Simulation summary

RbSb4O6Cl in P6/mmm | r2SCAN+rVV10 | formation energy -1.50 eV per atom
SSeZr in P2₁/m | r2SCAN+rVV10 | volume 24.4 Å³ per atom
Ni₂RbSi₂ in I4/mmm | GGA-PBEsol | volume 20.1 Å³ per atom
Cl₅K₂NOs in Pnma | r2SCAN+rVV10 | magnetic moment 0.00 μB per atom
ReSi₇ in P4̄3m | r²SCAN | magnetic moment 0.12 μB per atom
P₂Pb₂Ra in R3̄m | r²SCAN | volume 31.8 Å³ per atom
LiSi in I4₁/a | r²SCAN | shear modulus 41 GPa | Young's modulus 98 GPa
AgCl₆ScTl₂ in C2/m | r2SCAN+rVV10 | magnetic moment 0.00 μB per atom
C₆PdSiSr₂ in P6̄m2 | r2SCAN, from the optical spectrum | plasma energy of the free electrons 3.95 eV
SiTi in Cmcm | r²SCAN | formation energy -0.79 eV per atom; vs lab value: SiTi (Pnma): formation enthalpy = -145 kJ/mol (direct reaction calorimetry)
BBaH₅ in F4̄3m | r2SCAN+rVV10 | magnetic moment 0.00 μB per atom
CuSiP2 in I-42d | PBEsol, Reuss's bound at 300 K | Reuss bulk modulus at 300 K by PBEsol 101.1 GPa
Tl2PtBr4 in I4/mmm, gap: HSE06, wavelength: 589, thickness: 500 | r2SCAN with independent particles and HSE06's gap, where absorption reaches 1 per μm (remark: by direct transitions alone, 1.72 eV above the indirect gap) | photon energy at which absorption reaches 1 per μm 3.91 eV
PdSr in Fm3̄m | r²SCAN | magnetic moment 0.00 μB per atom
Hg₂O₄W in P2/c | an optimally tuned hybrid with spin-orbit coupling | theoretical band gap 3.58 eV
Cl₆LaNaPb in P6̄ | r2SCAN+rVV10 | magnetic moment 0.00 μB per atom
CaAl2O4 in P21 | r²SCAN (remark: without LO-TO splitting) | highest zone-center phonon 895 cm⁻¹
Lu2W3Os in R-3m | r²SCAN | theoretical band gap 0.00 eV
C₃CaGa in P6/mmm | r²SCAN | magnetic moment 0.00 μB per atom
O₅Pr₄Se in Cm | HSE (remark: 4f levels left out) | theoretical band gap 4.08 eV
Cl₂InTl in Pmmn | r2SCAN+rVV10 | formation energy -1.08 eV per atom
BaCaIrH7 in P3m1 | GGA-PBE | magnetic moment 0.00 μB per atom
NaAg2BiCl6 in C2/m | r2SCAN+rVV10 | formation energy -1.17 eV per atom
LuRh3CdIn in P3m1 | GGA-PBE | volume 17.4 Å³ per atom